{"formula": "RbPbBr3", "sg": "Pm-3m", "case": "at a pressure of 2 GPa", "xc": "DFT-LDA", "Hill-averaged Poisson ratio": 0.369}
{"formula": "Pd3Ir", "sg": "Pm-3m", "xc": "r2SCAN meta-GGA", "Hill-averaged Poisson ratio": 0.326, "polycrystalline P-wave velocity [km s⁻¹]": 4.952, "transverse sound velocity vt of the polycrystalline aggregate [km s⁻¹]": 2.517, "Debye temperature from elastic constants [K]": 342.8}
{"formula": "cubic HfO2", "sg": "Fm-3m", "xc": "AM05", "Hill-averaged Poisson ratio": 0.305, "polycrystalline P-wave velocity [km s⁻¹]": 6.178, "transverse sound velocity vt of the polycrystalline aggregate [km s⁻¹]": 3.274, "Debye temperature from elastic constants [K]": 495.5, "experiment": "HfO2 (P21/c): Debye temperature 484 K (polycrystal, from elastic constants, from sonic-resonance elastic moduli); HfO2 (phase not stated): Poisson's ratio 0.2"}
{"formula": "In4AsP3", "sg": "P-43m", "xc": "r2SCAN meta-GGA", "Hill-averaged Poisson ratio": 0.283, "Vickers hardness HV from an empirical formula [GPa]": 5.011, "polycrystalline P-wave velocity [km s⁻¹]": 4.716, "transverse sound velocity vt of the polycrystalline aggregate [km s⁻¹]": 2.594, "Debye temperature from elastic constants [K]": 289.1}
{"formula": "FeSi-type RuSi", "sg": "P213", "xc": "DFT-LDA", "Hill-averaged Poisson ratio": 0.298, "polycrystalline P-wave velocity [km s⁻¹]": 6.808, "transverse sound velocity vt of the polycrystalline aggregate [km s⁻¹]": 3.650, "Debye temperature from elastic constants [K]": 519.0}
{"formula": "CdZnGa4O8", "sg": "F-43m", "xc": "GGA-PBEsol", "Hill-averaged Poisson ratio": 0.338, "polycrystalline P-wave velocity [km s⁻¹]": 6.465, "transverse sound velocity vt of the polycrystalline aggregate [km s⁻¹]": 3.195, "Debye temperature from elastic constants [K]": 480.5}
{"formula": "diamond (C)", "xc": "GGA-PBEsol", "Hill-averaged Poisson ratio": 0.080, "Vickers hardness HV from an empirical formula [GPa]": 79.99, "polycrystalline P-wave velocity [km s⁻¹]": 18.04, "transverse sound velocity vt of the polycrystalline aggregate [km s⁻¹]": 12.19, "Debye temperature from elastic constants [K]": 2231, "experiment": "Poisson's ratio 0.07 (diamond, CVD), Knoop hardness 68.65 GPa (diamond, natural), longitudinal speed of sound 18000 m/s, or 18 km/s (diamond, average value), transverse speed of sound 12.3 km/s (diamond, derived from measured elastic constants), Debye temperature 1860 K (diamond)"}
{"formula": "Sc3SnC", "sg": "Pm-3m", "case": "on the lattice of Sc3AlC", "xc": "r2SCAN meta-GGA", "Hill-averaged Poisson ratio": 0.184, "polycrystalline P-wave velocity [km s⁻¹]": 6.968, "transverse sound velocity vt of the polycrystalline aggregate [km s⁻¹]": 4.334, "Debye temperature from elastic constants [K]": 539.3}